First-principles data

Q: What does r2SCAN give for Ga2STe2 (space group Imm2) ((100) in-plane biaxial strain of -0.75%)?
A: The volume is 29 Å³/atom.

Q: What does r2SCAN give for CdSn4S4Te (space group I4/m)?
A: The volume is 26 Å³/atom.

Q: What does LAK give for Pt2TiZrSi2 (space group R3m)?
A: The volume is 18 Å³/atom.

Q: What does PBEsol give for tetragonal Nb5Ge3 (at 10 GPa)?
A: The volume is 16 Å³/atom.

Task: estimate the PBEsol result for SrAg3Al2 (space group P6/mmm).
Answer: volume 20 Å³/atom

Task: estimate the PBEsol result for WNb2HfC3 (space group R3m) (at 1.5 GPa).
Answer: volume 12 Å³/atom

Q: What does r2SCAN give for Cs2PtBi2 (space group Cmcm)?
A: The volume is 42 Å³/atom.

Task: estimate the MACE-MPA-0 (machine-learned potential) result for Cu3PdPt (space group Imm2).
Answer: volume 14 Å³/atom

Q: What does PBEsol give for ordered Ga0.5Al0.5N (space group Cm)?
A: The volume is 11 Å³/atom.

Q: What does PBEsol give for SnCdLi2 (space group F-43m)?
A: The volume is 19 Å³/atom.

Q: What does PBEsol give for GeSi2 (space group P3m1)?
A: The volume is 21 Å³/atom.

Q: What does PET-OMat-S (machine-learned potential) give for Mn2FePtNi8 (space group Cm) (+1.6% biaxial strain in the (100) plane)?
A: The volume is 12 Å³/atom.

Task: estimate the PBEsol result for AlGaIn2O6 (space group Cm) ((010) in-plane biaxial strain of -0.5%).
Answer: volume 12 Å³/atom

Task: estimate the vdW-DF-cx result for wurtzite HgS (space group P63mc).
Answer: volume 26 Å³/atom
When HgS (F-43m) is measured, the volume is 25.05 Å³/atom (diffraction).

Q: What does rev-vdW-DF2 give for LuYCl2Br4 (space group C2) ((001) in-plane biaxial strain of +1.5%)?
A: The volume is 33 Å³/atom.

Task: estimate the r2SCAN result for Y4GeBiSe2 (space group Imma) (at 1 GPa).
Answer: volume 26 Å³/atom

Task: estimate the r2SCAN result for AlNiTi6 (space group Pm-3) ((001) in-plane biaxial strain of -0.5%).
Answer: volume 16 Å³/atom

Task: estimate the LDA result for Ca4SbAsBr2 (space group I-4m2).
Answer: volume 27 Å³/atom

Q: What does PBEsol give for Ca4TeSF4 (space group Cmmm)?
A: The volume is 18 Å³/atom.

Task: estimate the PET-MAD-S 1.6+D3(BJ) (machine-learned potential) result for C6H9N3S2 (space group P2_1) (at 1 GPa).
Answer: volume 11 Å³/atom

Task: estimate the r2SCAN result for Ag7Ge (space group Fm-3m).
Answer: volume 17 Å³/atom

Q: What does r2SCAN give for Mg2SiO4 (space group P-3m1) (-1.5% uniaxial strain along [1-100])?
A: The volume is 10 Å³/atom.
When unstrained Mg2SiO4 (Pnma) is measured, the volume is 10.34 Å³/atom (diffraction).

Q: What does SevenNet-0 (machine-learned potential) give for FeAu7 (space group I4/mmm)?
A: The volume is 17 Å³/atom.

Q: What does PBEsol give for Pt5Rh (space group P4/mmm)?
A: The volume is 15 Å³/atom.

Task: estimate the HSE06 result for Zn3Cd3Se5Te (space group P3m1) ((0001) in-plane biaxial strain of +1.6%).
Answer: volume 28 Å³/atom

Q: What does HSE06+D3(BJ) give for SnNbHf2S8 (space group P2/m)?
A: The volume is 21 Å³/atom.

Q: What does PBEsol give for Pt3NiSr2Si4 (space group P-4m2)?
A: The volume is 18 Å³/atom.

Q: What does PBEsol give for GaY (space group Cmcm) (uniaxial [100] strain of -1%)?
A: The volume is 23 Å³/atom.
Experiment gives unstrained GaY (Cmcm) a volume of 23.79 Å³/atom (diffraction).

Task: estimate the PBEsol result for Zn2NiSc3 (space group P-3m1).
Answer: volume 17 Å³/atom

Q: What does PET-OMat-S+D3(BJ) (machine-learned potential) give for CS14 (space group R-3m) (at 1.5 GPa)?
A: The volume is 23 Å³/atom.
Measurements on CS14 (R-3m) at ambient pressure find a volume of 25.30 Å³/atom (diffraction).

Task: estimate the PBEsol result for double perovskite WCuSr2O6 ((100) in-plane biaxial strain of -1.5%).
Answer: volume 12 Å³/atom
Experimentally, unstrained WCuSr2O6 (I4/m) has a volume of 12.40 Å³/atom (diffraction).

Q: What does r2SCAN give for Na2CdSTe (space group P3m1)?
A: The volume is 26 Å³/atom.